Simulation summary

PBE gives strontium hafnium manganese oxide (Sr<sub>2</sub>HfMnO<sub>6</sub>) [P4/mmm, #123] (+4.5% strain along the [100] axis, no transverse cell relaxation) (remark: not the ground state) a largest on-site spin moment of 2.821 μB. PBE predicts that sibirskite (CaHBO<sub>3</sub>) (biaxially strained by +2% in the (001) plane, cell otherwise fixed) has a mean distance to the closest neighbouring atom of 1.427 Å, a min. Ca–1NN distance of 2.383 Å and a maximum first-shell bond length around calcium of 2.475 Å. r2SCAN predicts that lutetium cobalt germanide (LuCo<sub>6</sub>Ge<sub>6</sub>) [P6/mmm, #191] has a volume per atom of 13.1 A^3/atom. bond-order (force field) predicts that CdZn4Te5 [I-4m2] (+0.5% biaxial strain in the (001) plane) has a strain energy per atom of 0.228 meV atom⁻¹ and a ⟨σ<sub>∥</sub>⟩ (tension positive) of 0.254 GPa. PET-OMat-S (machine-learned potential) gives MnFe<sub>4</sub>Co<sub>2</sub>Ni<sub>3</sub> intermetallic [P4mm, #99] a frequency of the lowest Γ-point optical mode (negative values denote imaginary frequencies) of 64.09 cm^-1. PBEsol predicts that CdO [P63/mmc] has a density of 8.053 g/cm^3, a mean distance to the closest neighbouring atom of 2.369 Å, an a-axis length of 3.265 Å, a c of 5.738 Å and a ⟨d⟩ from the O site to its 6 NNs of 2.369 Å. Measurements on CdO (Fm-3m) find a density of 8 g/cm³. MACE-MPA-0 (machine-learned potential) gives Fe<sub>4</sub>Co<sub>3</sub>Pt intermetallic [P4/mmm, #123] (remark: without LO-TO splitting) a highest optical phonon frequency at Γ of 258 cm^-1. PBEsol predicts that RbMnPBr [Cc, #9] (remark: not the ground state) has a ⟨d⟩ from the Mn site to its 2 NNs of 2.155 Å. PBEsol gives Cu2InGaO4 [Imm2] (remark: doubtful) a m<sub>h</sub>* (harmonic average over directions) of 2.884 m_e. LDA gives MoVS2Se2 [P3m1] (remark: doubtful: the average over energy may be far from the value at the Fermi level itself, and can even change the other way) a density of states N(E) averaged over approximately E<sub>F</sub> ± 0.2 eV of 0.562 states/eV per atom and a degree of spin polarisation around E<sub>F</sub> of -24.52 %. PBE predicts that CsKAgAuCl<sub>6</sub> [P4<sub>2</sub>/mmc, #131] has a theoretical band gap of 0.00 eV. PET-OMat-S (machine-learned potential) predicts that Pd<sub>4</sub>GeSi<sub>3</sub> [R3, #146] has a frequency of the lowest Γ-point optical mode (negative values denote imaginary frequencies) of 66.72 cm^-1. PBEsol predicts that strontium titanium oxide (Sr<sub>4</sub>Ti<sub>3</sub>O<sub>10</sub>) [I4/mmm, #139] (-0.8% axial strain in the [100] direction) has a c of 28.09 Å, a density of 5.135 g/cm^3, a mean distance to the closest neighbouring atom of 2.096 Å, a min. O–1NN distance of 1.931 Å, a maximum first-shell bond length around oxygen of 1.987 Å and a ⟨ε<sub>⊥</sub>⟩ of 0.185 %. Experiment gives unstrained Sr4Ti3O10 (Ruddlesden-Popper, I4/mmm) a = 3.9, c = 28.1 Å. r2SCAN predicts that strontium gallium hafnium oxide (SrGa<sub>2</sub>HfO<sub>6</sub>) [R32, #155] has a volume per atom of 11.1 A^3/atom. PBE+U gives Zn2V3CoO8 [Cmc21] a ΔH<sub>f</sub> of -2.10 eV/atom. r2SCAN gives Pd [Fm-3m] a compression modulus of 188 GPa. Experiment gives it a bulk modulus of 189 GPa (fcc). PBE+SOC predicts that NiCu<sub>5</sub>Al<sub>2</sub> intermetallic [R-3m, #166] (in the AgCu<sub>5</sub>Al<sub>2</sub> lattice) has a density of states N(E) averaged over approximately E<sub>F</sub> ± 0.2 eV of 0.349 states/eV per atom. HSE06@PBE predicts that barium strontium tin oxide (Ba<sub>4</sub>SrSn<sub>5</sub>O<sub>15</sub>) [P4/mmm, #123] has a theoretical band gap of 2.58 eV. PBE0@PBE predicts that Rb2TeCl3I3 [R3m] (on the lattice of Cs2TeCl3I3) has a theoretical band gap of 3.17 eV. WC gives triclinic Ba2 La1 O6 Ru1 [P-1, triclinic] (+1% uniaxial strain along [100]) a magnetization M of 0.30 μB/atom. GW (G0W0 from LDA) predicts that Al<sub>2</sub>PAs [P3m1, #156] ([1-100]–[0001] shear strain: +3.6%) has a theoretical band gap of 2.18 eV. PBE predicts that Co<sub>2</sub>Hg<sub>3</sub>Tl intermetallic [Fd-3m, #227] has a ΔH<sub>f</sub> of 0.44 eV/atom. PBEsol predicts that cubic perovskite strontium manganese trioxide (remark: not the ground state) has a volume per atom of 10.9 A^3/atom. As measured, SrMnO3 (P63/mmc) has a volume of 11.64 Å³/atom (diffraction). PET-OMat-S (machine-learned potential) predicts that HfC (hafnium monocarbide) [P-6m2, #187] has a volume per atom of 13.1 A^3/atom.